Within r2SCAN meta-GGA, monoclinic TaSbO<sub>4</sub> in C2/c is found to have a volume of 13 Å³ per atom. When TaSbO4 (Pnna) is measured, the volume is 13.37 Å³/atom (diffraction).
orthorhombic In<sub>16</sub>O<sub>17</sub> in Amm2 was studied in r2SCAN meta-GGA, where its formation energy equals -1.6 eV per atom.
Within r2SCAN meta-GGA, monoclinic MgPdCu<sub>2</sub>AuBi in Cm is found to have a volume of 17 Å³ per atom.
tetragonal Ta<sub>7</sub>Fe<sub>9</sub>Sb<sub>8</sub> in P-42m was studied in r2SCAN meta-GGA, where its largest atomic moment equals 3.11 μB, its magnetisation equals 0.08 T and its lead of parallel spins over the best other order equals 43.6 meV per magnetic atom.
A (0001)-oriented surface of rhombohedral Li<sub>17</sub>Mg<sub>5</sub>Pd<sub>7</sub>Ge<sub>7</sub>Te<sub>4</sub> in R3m was studied in r2SCAN+rVV10, where its surface energy equals 0.4 J/m².
The (021) surface of Zr4O5N2 in P1 was studied in r2SCAN meta-GGA, where its surface energy equals 1.2 J/m².
Within r2SCAN meta-GGA, trigonal potassium dithionate (K<sub>2</sub>S<sub>2</sub>O<sub>6</sub>) in P321 is found to have a volume of 17 Å³ per atom. Measurements on it find a volume of 17.40 Å³/atom (diffraction).
trigonal GaAl<sub>2</sub>C in P3m1 was studied in DFT (PBEsol), where its magnetic moment equals 0.0 μB per atom.
Within r2SCAN, from the optical spectrum, tetragonal Li<sub>2</sub>Cu<sub>9</sub>NiGa<sub>4</sub>S<sub>16</sub> in I-42m (wavelength: 555, thickness: 200) is found to have a plasma energy of the free electrons of 2.33 eV.
Ti3NbMoC5 in R3m was studied in r2SCAN meta-GGA, where its volume equals 10 Å³ per atom.
orthorhombic BaZn<sub>3</sub>O<sub>4</sub> in Cmc2<sub>1</sub> was studied in r2SCAN meta-GGA, where its volume equals 13 Å³ per atom.
Within r2SCAN meta-GGA, monoclinic Tb<sub>5</sub>YN<sub>4</sub> in Cm is found to have a shear modulus of 72 GPa and a Young's modulus of 179 GPa.
Within r2SCAN+rVV10, RhO2 in Pbcn is found to have a bulk modulus of 248 GPa.
Within r2SCAN+rVV10, triclinic Li<sub>3</sub>ScTi<sub>4</sub>Co<sub>2</sub>Ni<sub>3</sub>Ge<sub>5</sub> in P1 is found to have a magnetic moment of 0.0 μB per atom.
tetragonal LiZn<sub>2</sub>GaO<sub>4</sub> in I-42m was studied in r2SCAN meta-GGA, where its formation energy equals -1.9 eV per atom.
Within r2SCAN meta-GGA, tetragonal Rb<sub>2</sub>Sn<sub>2</sub>O<sub>3</sub> in P4<sub>2</sub>/nnm is found to have a volume of 23 Å³ per atom. As measured, Rb2Sn2O3 (R-3m) has a volume of 23.07 Å³/atom (diffraction).
Within HSE06 hybrid DFT, KAl3GeAs2 in Ama2 is found to have a magnetic moment of 0.0 μB per atom.
monoclinic Ni<sub>5</sub>Al<sub>6</sub>O<sub>14</sub> in C2/m was studied in r2SCAN meta-GGA, where its shear modulus equals 109 GPa and its Young's modulus equals 276 GPa.
Within the bands' velocities (r2SCAN, with PBEsol's spin-orbit correction), trigonal In<sub>3</sub>As<sub>2</sub>Te in P-3m1 (spin-orbit: if heavy) is found to have a plasma energy in r2SCAN, with any correction for spin-orbit coupling of 5.11 eV.
The (201) surface of ZnBe3Se4 in P-4m2 was studied in r2SCAN+rVV10, where its surface energy equals 0.8 J/m².
Within r2SCAN+rVV10 with independent particles and HSE06's gap, CaGe5(P2Se6)3 in Pc (gap: HSE06, wavelength: 589, thickness: 500) is found to have a spread of the onset of absorption between polarisations of 0.08 eV, an absorption coefficient at 589 nm of 0.00 per μm, a limiting solar efficiency of a film 500 nm thick of 12.6 % and an electronic permittivity by independent particles of 8.54.
tetragonal MgInSb in P4/nmm was studied in HSE06 hybrid DFT, where its calculated band gap equals 0.0 eV.
Within r2SCAN meta-GGA, trigonal CaMg<sub>2</sub>AsP in P3m1 is found to have a density of 2.89 g/cm³, an energy above competing phases of 4 meV/atom and a cohesive energy of 3.49 eV/atom.
Within r2SCAN+rVV10, triclinic Bi<sub>2</sub>Hg<sub>4</sub>TaO<sub>4</sub>F<sub>4</sub> in P-1 is found to have a density of 10.56 g/cm³, an energy above competing phases of 53 meV/atom, a cohesive energy of 3.93 eV/atom and a states at Fermi level of 0.07 per eV per atom.
Within r2SCAN meta-GGA, monoclinic CaAl<sub>2</sub>GeO<sub>6</sub> in P2<sub>1</sub>/c is found to have a volume of 11 Å³ per atom.
Within r2SCAN meta-GGA, a (211)-oriented surface of cubic Ni<sub>3</sub>Zn<sub>3</sub>Ge<sub>4</sub> in Im-3m (no spin) is found to have a surface energy of 1.1 J/m².
Within r2SCAN meta-GGA, ZnBe4Te5 in I-4m2 (temperature: 300) is found to have a lattice thermal conductivity in its best direction at 300 K by the Boltzmann equation in r2SCAN of 29.26 W/(m K), a mean lattice thermal conductivity with one isotope of each element at 300 K by the Boltzmann equation in r2SCAN of 29.23 W/(m K), a share of the heat-carrying phonons' scattering that is by four-phonon collisions at 300 K by the Boltzmann equation in r2SCAN of 10.0 %, a free path beyond which half of the heat is carried at 300 K by the Boltzmann equation in r2SCAN of 98.3 nm, a lattice thermal conductivity along a at 300 K by the Boltzmann equation in r2SCAN of 29.26 W/(m K) and a lattice thermal conductivity along b at 300 K by the Boltzmann equation in r2SCAN of 29.26 W/(m K).
orthorhombic Sc<sub>3</sub>HfN<sub>4</sub> in Cmmm was studied in r2SCAN+rVV10, for the best-conducting or the mean polarisation, where its photon energy at which transitions between bands give an ε2 of 1 for the best-conducting or the mean polarisation equals 0.55 eV and its energy of the lowest plasmon for the best-conducting or the mean polarisation equals 1.87 eV.
SbSe2 in P-3m1 was studied in r2SCAN+rVV10, where its energy above competing phases equals 57 meV/atom and its states at Fermi level equals 0.52 per eV per atom.
monoclinic ordered In<sub>2</sub>Te<sub>3.5</sub>Se<sub>1.5</sub> in P2/m was studied in r2SCAN+rVV10, where its shear modulus equals 12 GPa and its Young's modulus equals 29 GPa.
tetragonal KAlTe<sub>2</sub> in I4/mcm was studied in HSE06 hybrid DFT, where its calculated band gap equals 2.4 eV.
Within r2SCAN+rVV10, a (110)-oriented surface of cubic HgSe<sub>2</sub> in Pa-3 is found to have a surface energy of 0.4 J/m².